## Cd2Zn3S2Te3 (space group R3m)
N12 results
cell volume per atom: 26.8 Å3/atom

## tetragonal strontium carbide, (110)-plane biaxial strain: +1.2%
vdW-DF-cx results
cell volume per atom: 19.2 Å3/atom
experiment: unstrained SrC2 (I4/mmm): volume 19.09 Å³/atom (diffraction)

## VRh (space group Cmmm), +0.8% uniaxial strain along [001]
SevenNet-l3i5 (machine-learned potential) results
cell volume per atom: 13.8 Å3/atom
experiment: unstrained VRh (P4/mmm): volume 13.58 Å³/atom (diffraction)

## hexagonal Au2Cr (space group P63/mmc, hexagonal)
SevenNet-l3i5 (machine-learned potential) results
remark: not the ground state; doubtful: it relaxed to a cell whose proportions differ from the given one's by over 8%
cell volume per atom: 16.1 Å3/atom

## orthorhombic Ga2W (space group Cmcm, orthorhombic)
r2SCAN results
cell volume per atom: 15.1 Å3/atom

## orthorhombic AlGaCuZr (space group Pmmm, orthorhombic)
HSE06 results
cell volume per atom: 16.3 Å3/atom

## trigonal Ti2ZrHfS8 (space group P3m1, trigonal), under uniaxial strain of -3% in the [11-20] direction
rVV10 results
cell volume per atom: 20.9 Å3/atom

## tetragonal Sn2ZnZr (space group P4/mmm, tetragonal)
HSE06 results
cell volume per atom: 21.1 Å3/atom

## tetragonal ZnCoRhTa (space group I-4m2, tetragonal)
r2SCAN-L results
cell volume per atom: 13.8 Å3/atom

## monoclinic Ti4TaHf (space group C2/m, monoclinic)
SevenNet-l3i5 (machine-learned potential) results
cell volume per atom: 18.3 Å3/atom

## Na2LiBrI2 (space group Cmcm)
r2SCAN results
cell volume per atom: 29.4 Å3/atom

## half-Heusler PtHfGe, P = 15 GPa
LDA results
cell volume per atom: 17.2 Å3/atom

## cubic CaSiO3 perovskite (space group Pm-3m), +1.5% biaxial strain in the (110) plane
PBEsol results
cell volume per atom: 9.3 Å3/atom
experiment: unstrained CaSiO3 (P-1): volume 13.23 Å³/atom (diffraction)

## triclinic Ge3C5 (space group P1, triclinic)
PBEsol results
cell volume per atom: 11.5 Å3/atom

## trigonal ordered Mg0.5Hg0.5S (space group P3m1, trigonal)
PET-MAD-S 1.6 (machine-learned potential) results
cell volume per atom: 24.4 Å3/atom

## In3GaAs4 (space group P-4m2)
BEEF-vdW results
cell volume per atom: 28.7 Å3/atom

## B1 scandium monoselenide, (110)-plane biaxial strain: +0.75%
LDA results
cell volume per atom: 19.2 Å3/atom
experiment: unstrained ScSe (Fm-3m): volume 20.09 Å³/atom (diffraction)

## orthorhombic B2PN (space group Amm2, orthorhombic)
GFN1-xTB (tight binding) results
remark: doubtful: it relaxed to a cell whose proportions differ from the given one's by over 8%
cell volume per atom: 11.8 Å3/atom

## β-cristobalite silica (space group I-42d, tetragonal), under uniaxial strain of +3% in the [100] direction
PBEsol results
cell volume per atom: 15.9 Å3/atom
experiment: unstrained SiO2 (P3221): volume 12.58 Å³/atom (298 K, diffraction)

## triclinic zinc orthovanadate (Zn3V2O8) (space group P-1, triclinic), P = 10 GPa
r2SCAN results
cell volume per atom: 10.5 Å3/atom

## cubic AgAuCaMg (space group F-43m, cubic)
HISS results
cell volume per atom: 21.7 Å3/atom

## rhombohedral GaMo2C (space group R3m, rhombohedral)
SCAN+rVV10 results
cell volume per atom: 13.0 Å3/atom

## monoclinic ZrYN2 (space group C2/m, monoclinic)
PBEsol results
cell volume per atom: 12.8 Å3/atom

## LiNbSe3 (space group R3c)
MACE-MPA-0 (machine-learned potential) results
cell volume per atom: 22.9 Å3/atom